Calculated properties

Crystal; Symmetry; Case; Theory; Remark; ΔHf [eV/atom]; lab value
ordered Sn0.25Ge0.375Si0.375; Cm; -; DFT-PBEsol; -; 0.09; -
Al4GaInP4As2; C2; -; DFT-r2SCAN; -; -0.61; -
Ge2SSe; Pmc21; -; optB88-vdW; doubtful: it includes the strain energy of another functional's geometry; -0.34; -
HgGa; P213; -; PET-MAD-S 1.6 (machine-learned potential); -; 0.19; -
AuLi2F5; Cmcm; -; DFT-PBE; -; -1.97; -
GaInSeS; P3m1; -; DFT (LDA); -; -0.58; -
Ga2Ge2O7; C2/c; -; DFT-PBE; -; -1.71; -
In2B4N3P3; Cm; -; PBE+D4; doubtful: it includes the strain energy of another functional's geometry; -0.13; -
SnCuO2; Cm; -; PBE+rVV10L; doubtful: it includes the strain energy of another functional's geometry; -0.84; -
NbTaYLaO8; C2; -; MACE-MPA-0+D3(BJ) (machine-learned potential); -; -3.39; -
wurtzite aluminium antimonide; P63mc; -; MS2; doubtful: it includes the strain energy of another functional's geometry; -0.22; AlSb (cubic, F-43m): formation enthalpy = -50.2 kJ/mol (298 K)
ordered Zr0.5Ti0.5O2; Pmn21; -; DFT-PBEsol; doubtful: it includes the strain energy of another functional's geometry; -3.21; ZrTiO4 (alloy, Pbcn): formation enthalpy = -2024 kJ/mol (298.15 K, oxide-melt solution calorimetry)
ordered Si0.5Ge0.5; Pmma; -; vdW-DF-cx; doubtful: it includes the strain energy of another functional's geometry; 0.02; -
MoTiN; Imma; -; DFT-r2SCAN; -; -0.91; -
B2 AlIr; Pm-3m; -; DFT (LDA); -; -0.97; formation enthalpy = -185 kJ/mol (give or take 0.018, by direct synthesis calorimetry)
cubic strontium disilicide; -; -; LAK; doubtful: it includes the strain energy of another functional's geometry; -0.32; SrSi2 (I41/amd): formation enthalpy = -120.9 kJ/mol (298 K, Knudsen effusion mass spectrometry and weight loss)
hexagonal dinickel phosphide; -; -; DFT (LDA); doubtful: it includes the strain energy of another functional's geometry; -0.55; formation enthalpy = -44 kcal/mol (298 K)
MoTe2; P21/m; sheet, 1 layer; PBE+D3(BJ); -; -0.13; -
B2 CoHf; Pm-3m; -; DFT-PBEsol; -; -0.40; formation enthalpy = -85.7 kJ/mol (by direct synthesis calorimetry)
Ni2FeMn; I-4m2; -; DFT-PBEsol; doubtful: it includes the strain energy of another functional's geometry; 0.06; -
alpha-plumbous oxide; -; -; vdW-DF-C09; -; -1.20; formation enthalpy = -219 kJ/mol (litharge, 298 K)
Ga8InAlSb10; Pm; -; DFT-PBEsol; -; -0.10; -
Ga2AlIn9Te3Se9; P31m; -; PET-MAD-S 1.6+D3(BJ) (machine-learned potential); -; -0.59; -
AlInO3; R3; -; DFT (LDA); doubtful: it includes the strain energy of another functional's geometry; -2.51; -